Computed values

| Formula | Space group | System | Theory | Remark | Result | lab value |
|---|---|---|---|---|---|---|
| CrHfF6 | I4/mmm | - | r2SCAN | - | D$_{calc}$ 4.15 g/cm3; formation energy with respect to competing phases 53 meV per atom; cohesive energy per atom 5.42 eV/atom | - |
| LiEuCdGe | F-43m | - | r2SCAN | - | total magnetic moment per atom 0.0 Bohr magnetons per atom | - |
| PdPtS$_{2}$ | Pmna | - | r2SCAN | - | D$_{calc}$ 8.09 g/cm3; formation energy with respect to competing phases 2 meV per atom; cohesive energy per atom 4.43 eV/atom | - |
| KBaMnIO6 | F-43m | - | r2SCAN+U | - | D$_{calc}$ 5.61 g/cm3; formation energy with respect to competing phases 64 meV per atom | - |
| Ti$_{2}$ZnN | P6$_{3}$/mmc | - | r2SCAN | - | total magnetic moment per atom 0.0 Bohr magnetons per atom | - |
| Cs2HgSn | P3121 | - | r2SCAN | - | D$_{calc}$ 4.67 g/cm3; cohesive energy per atom 1.56 eV/atom | - |
| Cr7O12 | P1 | - | r2SCAN+U | the magnetic order is undecided | largest site-resolved magnetic moment 2.46 Bohr magnetons; saturation magnetization 1.11 T; abs(P(E$_{F}$)) 100 %; energy gain of the FM state over the most stable alternative spin configuration 3.4 meV per magnetic atom | - |
| lanthanum iodide | P-62m | - | r2SCAN | - | total magnetic moment per atom 0.0 Bohr magnetons per atom | - |
| monoclinic sodium manganese dioxide | - | - | PBE | - | average volume per atom 11 Å³ per atom | volume = 10.70 Å³/atom (diffraction) |
| W3MoB2 | Cmmm | no spin | r2SCAN | - | D$_{calc}$ 15.13 g/cm3; cohesive energy per atom 7.27 eV/atom; DOS(E$_{F}$) 0.57 per eV per atom | - |
| pyrochlore yttrium dititanate | - | - | r2SCANh | - | calculated E$_{g}$^dir 4.22 eV; calculated E$_{gap}$ with SO coupling 4.21 eV; D$_{calc}$ 5.01 g/cm3; formation energy with respect to competing phases 5 meV per atom | density = 5.03 g/cm³ (pyrochlore, directly measured density) |
| TaPt$_{2}$Cu | I4/mmm | - | r2SCAN | - | total magnetic moment per atom 0.0 Bohr magnetons per atom | - |
| Cr4FeBe7 | P-3m1 | - | r2SCAN | - | formation enthalpy -0.1 eV/atom | - |
| Li$_{4}$Fe$_{3}$RuO$_{8}$ | Pm | - | r2SCAN+U | - | largest site-resolved magnetic moment 3.94 Bohr magnetons; saturation magnetization 0.00 T; energy gain of the FM state over the most stable alternative spin configuration -4 meV per magnetic atom | - |
| Rb$_{7}$Pt$_{6}$Sb$_{4}$ | R-3m | - | r2SCAN+rVV10 | - | formation enthalpy -0.4 eV/atom | - |
| BaIn$_{2}$Te$_{4}$ | I422 | - | HSE06 | - | calculated E$_{g}$^dir 1.92 eV | - |
| Na$_{4}$ReO$_{4}$N | I4 | - | HSE06 | - | calculated electronic band gap 4.0 eV | - |
| ScAlSi | Pnma | - | r2SCAN | - | D$_{calc}$ 3.26 g/cm3; formation energy with respect to competing phases 32 meV per atom; cohesive energy per atom 4.68 eV/atom; DOS(E$_{F}$) 0.30 per eV per atom | - |
| Ta$_{4}$V$_{2}$N$_{3}$ | C2/m | - | r2SCAN | - | largest site-resolved magnetic moment 0.65 Bohr magnetons; saturation magnetization 0.00 T; abs(P(E$_{F}$)) 0.0 %; energy gain of the FM state over the most stable alternative spin configuration -16 meV per magnetic atom | - |
| LiGdTi2O6 | P21/m | - | r2SCAN+U | - | average volume per atom 11 Å³ per atom | - |
| K$_{2}$Na$_{2}$PdH$_{4}$ | I4/mmm | - | r2SCAN+rVV10 | - | D$_{calc}$ 2.49 g/cm3; cohesive energy per atom 2.27 eV/atom; DOS(E$_{F}$) 0.038 per eV per atom | - |
| K2ZnSe2 | Ibam | - | r2SCAN+rVV10 | - | D$_{calc}$ 3.49 g/cm3; formation energy with respect to competing phases -46 meV per atom; cohesive energy per atom 3.01 eV/atom | - |
| YMg7 | Cmcm | - | PBE | - | G-modulus 19 GPa; Young's modulus E 49 GPa | - |
| Li2Sb | P-62c | - | r2SCAN | - | total magnetic moment per atom 0.0 Bohr magnetons per atom | - |